Simulation summary

With HSE06, we obtain for Al2SSe2 (I41md) a computed largest eigenvalue gap in the neighborhood of the Fermi level of 3.575 eV and a computed highest occupied to lowest unoccupied eigenvalue gap of 3.575 eV.

Calculations on CsBC₄N₄ (C2/c) with HSE06 (remark: doubtful: the cell isn't fully relaxed) yield a computed largest eigenvalue gap in the neighborhood of the Fermi level of 8.155 eV and a computed highest occupied to lowest unoccupied eigenvalue gap of 8.155 eV.

With HSEsol, we obtain for V_{Co}⁰ in francium cobalt bromide FrCoBr₃ (P6₃/mmc) (30-site supercell) (remark: doubtful) a computed largest eigenvalue gap in the neighborhood of the Fermi level of 0.680 eV.

Calculations on ilmenite-type ZnSnO₃ with HSE06 yield a computed largest eigenvalue gap in the neighborhood of the Fermi level of 3.420 eV and a computed highest occupied to lowest unoccupied eigenvalue gap of 3.420 eV. As measured, it has an optical gap of 3.7 eV (at an unstated temperature, by optical absorption).

Calculations on Cu_{S}⁰ (next to 3 Cu and 1 Zr) in a sheet of copper zirconium sulfide Cu₂ZrS₃ (36-site supercell) with PBEsol yield a computed largest eigenvalue gap in the neighborhood of the Fermi level of 0.930 eV and a computed highest occupied to lowest unoccupied eigenvalue gap of 0.000 eV.

With LC-ωPBE, we obtain for Gd_{Nb} (site 2 of 2) in beta-BiNbO₄ (1 out of 4) (remark: doubtful) a computed largest eigenvalue gap in the neighborhood of the Fermi level of 7.888 eV. Experimentally, BiNbO4 (P-1) has an optical gap of 3.36 eV (at an unstated temperature, by diffuse reflectance, on a polycrystal).

With PBEsol, we obtain for Br_{Se} (site 3 of 4) in MgZnSSe (Pm) (12.5% Br doping) a computed largest eigenvalue gap in the neighborhood of the Fermi level of 1.791 eV and a computed highest occupied to lowest unoccupied eigenvalue gap of 0.000 eV.

Calculations on Al2O3 (P63/mmc) with PBEsol yield a computed largest eigenvalue gap in the neighborhood of the Fermi level of 4.248 eV and a computed highest occupied to lowest unoccupied eigenvalue gap of 4.248 eV. In experiments on Al2O3 (α, R-3c), the band gap is 8.8 eV (direct).